[r²SCAN+U] monoclinic NiNaO2: maximum local magnetic moment = 0.99 Bohr magnetons, μ0M = 0.00 T, energy of the lowest non-ferromagnetic order relative to the ferromagnetic state = -4 meV per magnetic atom [observed: ordered moment 1 μB (monoclinic Jahn-Teller distorted layered structure, powder, for Ni, neutron diffraction)]
[r²SCAN+U] W12Sc11ZnO48 (No. 1) (remark: the magnetic order is undecided): maximum local magnetic moment = 0.45 Bohr magnetons, μ0M = 0.01 T, energy of the lowest non-ferromagnetic order relative to the ferromagnetic state = -1 meV per magnetic atom